PET-OMAD-S (machine-learned potential) run on CO₂ in C222₁ (remark: without LO-TO splitting) finished: maximum zone-center phonon frequency (no LO-TO splitting) = 1234 cm⁻¹ [expt.: CO2 (alpha-CO2 (cubic), Pa-3): highest zone-centre phonon 2344 cm⁻¹ (film, 65 K, infrared transmission spectroscopy)]
DFT-PBE run on Sn2SSe in R-3m finished: V/N = 26.4 Å3/atom
DFT-PBE run on In4PAs3 in Pmm2, +2.4% biaxial strain in the (001) plane finished: V/N = 29.3 Å3/atom
DFT-PBEsol run on L12 FeNi₃ in Pm3̄m finished: density of states within about 0.2 eV of the Fermi energy = 0.758 states/eV per atom, spin polarization around the Fermi energy = -58.88 %, modulus of rigidity (Hill average) = 106.8 GPa, E_Hill = 276.3 GPa, elastic stiffness coefficient c11 = 312.7 GPa, elastic stiffness coefficient c12 = 177.1 GPa [expt.: C11 250.8 GPa (rectangular parallelepiped resonance), C12 148 GPa (298 K)]
DFT-PBE run on hafnium zirconium oxide HfZrO₄ in Pc, (100)-plane biaxial strain: +2%, cell clamped out of plane finished: theoretical electronic band gap = 3.85 eV
DFT (LDA) run on PbSb in P-6m2 finished: density of states within about 0.2 eV of the Fermi energy = 0.555 states/eV per atom
PET-OMat-S (machine-learned potential) run on zinc-blende GaSb in F-43m finished: HV (empirical estimate) = 4.543 GPa, longitudinal acoustic velocity (polycrystalline average) = 4.024 km/s, transverse sound velocity vt of the polycrystalline aggregate = 2.383 km/s, Debye temperature derived from elastic moduli = 252.9 K [expt.: Knoop hardness 4.41 GPa, longitudinal speed of sound 4.3 km/s, transverse speed of sound 2.52 km/s, Debye temperature 266 K]
DFT-PBEsol run on Al₂AsSb in P4̄m2 finished: modulus of rigidity (Hill average) = 33.12 GPa, E_Hill = 84.25 GPa, elastic stiffness coefficient c11 = 112.2 GPa, elastic stiffness coefficient c12 = 26.28 GPa, elastic stiffness coefficient c13 = 46.35 GPa
DFT-PBEsol run on TiVGe2Si2 in F222 finished: crystallographic density Dx = 5.927 g/cm3, average distance from each atom to its closest neighbor = 2.536 Å, a-axis length = 4.780 Å, length of lattice vector b = 8.245 Å, unit-cell parameter c = 8.537 Å, V-site bond length averaged over the 10 nearest neighbours = 2.672 Å
MS2 run on hafnium tungsten nitride HfW₅N₆ in C2/m (remark: doubtful: it includes the strain energy of another functional's geometry) finished: formation energy = -0.19 eV per atom
MS2 run on Al8P7As in Cm finished: harmonic average of the effective mass of holes over crystal directions = 0.370 m_e
DFT-r2SCAN run on Cu5FBr4 in I4/mmm, at 6 GPa finished: a-axis length = 8.293 Å, crystallographic density Dx = 6.342 g/cm3, average distance from each atom to its closest neighbor = 2.306 Å, longest Br bond length in the first coordination shell = 2.608 Å, ΔV/V0 = -8.962 %
r2SCANh run on AsBi₄IO₄ in C2/m, ε_[001] = -1.5%, uniaxial finished: theoretical electronic band gap = 0.97 eV
DFT (LDA) run on lanthanum yttrium titanium oxide La₂YTi₃O₉ in P4/mmm, constrained to the La₂YAl₃O₉ lattice finished: theoretical electronic band gap = 0.00 eV
MACE-MPA-0 (machine-learned potential) run on Mn-Fe compound MnFe₃ in C2/m finished: formation energy = 0.06 eV per atom
HSE03 run on GeSSb₂Te₃, 2D sheet, uniaxially strained in-plane by +3%, normal to a shortest lattice vector, remaining dimensions unchanged finished: theoretical minimum direct energy gap = 0.485 eV
rSCAN run on InAlO3 in R3m finished: V/N = 11.3 Å3/atom
rev-vdW-DF2 run on BN in Fmm2, ε_[001] = -2%, uniaxial (remark: without LO-TO splitting) finished: maximum zone-center phonon frequency (no LO-TO splitting) = 1398 cm⁻¹ [expt.: unstrained BN (hexagonal, AA' stacking, P63/mmc): highest zone-centre phonon 1366 cm⁻¹ (Raman spectroscopy)]
DFT-PBE run on Cl₂Sb₂ScTa in P2/m, under an applied pressure of 2 GPa finished: density of states within about 0.2 eV of the Fermi energy = 0.491 states/eV per atom
DFT-r2SCAN run on B1 IK finished: theoretical electronic band gap = 4.58 eV [expt.: band gap 6.2 eV (B1 (NaCl-type))]
DFT-r2SCAN run on molybdenum nickel silicide MoNiSi₂ in P2₁ finished: density of states within about 0.2 eV of the Fermi energy = 0.354 states/eV per atom
DFT-PBEsol run on yttrium scandium indium nitride YScInN₃ in C2/m, under an applied pressure of 8 GPa finished: conduction-band effective mass = 0.39 m_e
DFT-r2SCAN run on Cs2RbAsBr6 in Fm-3m finished: harmonic average of the effective mass of holes over crystal directions = 1.149 m_e
DFT-PBE run on GeHfSi in Fdd2, under an applied pressure of 1.5 GPa finished: density of states within about 0.2 eV of the Fermi energy = 0.325 states/eV per atom